rhombohedral ordered MgSe$_{0.5}$S$_{0.5}$ (space group R$\bar{3}$m) by r2SCAN with spin–orbit coupling → r2SCAN E$_{g}$ w/ SOC 2.53 eV
triclinic Au$_{2}$Sb$_{3}$Xe$_{2}$F$_{19}$ (space group P$\bar{1}$) by r2SCAN with spin–orbit coupling → r2SCAN E$_{g}$ w/ SOC 0.96 eV
orthorhombic C$_{4}$H$_{4}$N$_{6}$ (space group Fdd2) by r2SCAN with spin–orbit coupling → r2SCAN E$_{g}$ w/ SOC 4.70 eV
triclinic C$_{15}$H$_{11}$IO$_{4}$ (space group P$\bar{1}$) by r2SCAN with spin–orbit coupling → r2SCAN E$_{g}$ w/ SOC 2.84 eV
orthorhombic ordered Cs$_{0.75}$K$_{0.25}$Se (space group Immm) by r2SCAN with spin–orbit coupling → r2SCAN E$_{g}$ w/ SOC 1.06 eV
monoclinic C$_{10}$H$_{4}$N$_{4}$S$_{4}$ (space group P2$_{1}$/c) by r2SCAN with spin–orbit coupling → r2SCAN E$_{g}$ w/ SOC 1.68 eV [observed: optical gap 2.61 eV (powder, diffuse reflectance)]
trigonal NaLuTe$_{2}$ (space group P$\bar{3}$m1) by r2SCAN with spin–orbit coupling → r2SCAN E$_{g}$ w/ SOC 1.25 eV
monoclinic CsAg$_{2}$AuS$_{2}$ (space group C2/m) by r2SCAN with spin–orbit coupling → r2SCAN E$_{g}$ w/ SOC 1.94 eV
hexagonal SrF$_{2}$ (space group P$\bar{6}$2m) by r2SCAN with spin–orbit coupling → r2SCAN E$_{g}$ w/ SOC 7.67 eV
Zn2AlAsO6 (space group C2/c) by r2SCAN with spin–orbit coupling → r2SCAN E$_{g}$ w/ SOC 3.07 eV
monoclinic Ba$_{2}$HfS$_{4}$ (space group P2$_{1}$/m) by r2SCAN with spin–orbit coupling → r2SCAN E$_{g}$ w/ SOC 2.90 eV
monoclinic RbCaPO$_{4}$ (space group P2$_{1}$/m) by r2SCAN with spin–orbit coupling → r2SCAN E$_{g}$ w/ SOC 5.76 eV